Bi2 Th1 [P4/nmm], (110) surface | DFT-PBE | surface energy γ: 0.66 J/m2
Bi1 O6 Pb1 Sb1 [P312] | r2SCAN+rVV10 | E_f: -1.35 eV per atom
Bi1 Li1 Pd2 [Fm-3m], (331) surface | DFT (r2SCAN) | surface energy γ: 0.74 J/m2
Er1 Ni1 Sb2 [P4/nmm] | DFT (r2SCAN) | volume per atom: 21.7 Å³/atom
Cu1 Y1 [Pm-3m], (110) surface | DFT-PBE | work function Φ: 3.24 eV
marcasite-type iron diphosphide | DFT (r2SCAN) | shear elastic modulus: 170 GPa | E-modulus: 392 GPa
+0.5% strained Cl-Si(O)-S-Si-OH dimer | DFT-PBE | sum of the strain and steric energies: 1.04 eV per dimer | ionization energy: 5.84 eV
arsenic defect in Al4Ga32N36 | HSE06 configuration-coordinate curves (equal parabolas), with PBE+U band edges corrected to HSE06 | hole capture barrier: 0.0705 eV
Ca2 Sb2 Sr1 [Pnma] | DFT (r2SCAN) | volume per atom: 34.5 Å³/atom
Cd-doped InSe (10^15.2 cm⁻³) grown at 300 °C with an anion share of 1 | Our DFT code (r2SCAN) | log₁₀ of the hole density in cm⁻³: 15.20 | acceptor transition level relative to the VBM: 0.0587 eV | supersaturation expressed as a chemical potential difference: 0.0366 eV
Cl1 Hf2 I1 N2 [P2_1/m] | DFT (r2SCAN) | r2SCAN electronic dielectric constant: 5.28
CuScO2:Mg ([Mg] = 10^17.5 cm⁻³, growth temperature 550 °C, anion share 0.55, Cu share 1) | VASP (PBEsol with hybrid band edges) | acceptor transition level relative to the VBM: 0.256 eV
LaS (lanthanum monosulfide) [P6_3/mmc] | DFT (r2SCAN) | total magnetic moment per atom: 0.00 Bohr magnetons per atom
Au1 La1 Th1 [Pnma], (001) surface | r2SCAN+rVV10 | surface energy γ: 1.31 J/m2
Ni1 O4 Pd1 [P2_1/c] | hybrid DFT (HSE06) | theoretical bandgap: 0.63 eV
DyMgNi4 [F-43m], (111) surface | PET-MAD, on a structure that it relaxed and DFT didn't | E_ads(N) (MLIP relaxation and energy): -0.92 eV
Si, doped with 10^20.3 cm⁻³ B, grown at 1200 °C | Our DFT code (r2SCAN) | log₁₀ of the hole density in cm⁻³: 20.30 | acceptor transition level relative to the VBM: 0.0274 eV | supersaturation expressed as a chemical potential difference: 0.0778 eV
Ac1 Dy1 Si1 [Pnma], (001) surface | DFT (r2SCAN) | surface energy γ: 0.92 J/m2
Cs1 O2 Y1 [P6_3/mmc] | DFT (r2SCAN) | r2SCAN electronic dielectric constant: 3.83
B1 Cl3 I1 K1 [Cm] | r2SCAN+rVV10 | total magnetic moment per atom: 0.00 Bohr magnetons per atom
Al1 Bi2 Co1 O6 [R3] | r2SCAN+U | E_f: -1.77 eV per atom
Cu1 Nd1 O1 Se1 [P4/nmm] | DFT (r2SCAN) | E_f: -2.14 eV per atom
Bi2 Ca2 O9 Pb1 [R-3], (0001) surface | DFT (r2SCAN) | ionisation potential from a semi-local functional: 7.66 eV | semilocal EA: 6.07 eV
Ac1 As4 K1 Rh4 [P4/mmm], (001) surface, alternative slab cut | r2SCAN+rVV10 | surface energy γ: 0.66 J/m2
HfO2: polar orthorhombic HfO2 with 1 O, 1 Si, 1 Y and 1 H added, and 2 Hf removed, in charge state −2, structure 5bd8c5 | Our DFT code (PBEsol) | energy referenced to the starting point: -0.50 eV
RbCuTe [P63/mmc] | hybrid DFT (HSE06) | theoretical bandgap: 1.59 eV
LaNi2ThN4 [I-42m] | DFT-PBEsol | theoretical bandgap: 0.00 eV
Mo2OsB2 [P4/mbm] | DFT (r2SCAN) | total magnetic moment per atom: 0.00 Bohr magnetons per atom
L21 Rh2MnGe | DFT (r2SCAN) | maximum local magnetic moment: 3.87 μ_B | net magnetization: 1.06 T | unsigned degree of spin polarisation at EF: 83 % | energetic preference for ferromagnetism over the lowest-lying alternative ordering: 150 meV per magnetic atom [experiment: net moment = 1.16 μB/atom]
Mg1 S2 Sr1 [R-3m], (10-14) surface | DFT (r2SCAN) | surface energy γ: 0.41 J/m2
strained Al30Ga16B2N48:Si with ε = −1.5% | Our DFT code (r2SCAN, Freysoldt) | depth of E(+/−): -0.403 eV | defect photoionization energy: 0.674 eV
Al4 Fe1 Tc1 [F222] | DFT (r2SCAN) | volume per atom: 13.7 Å³/atom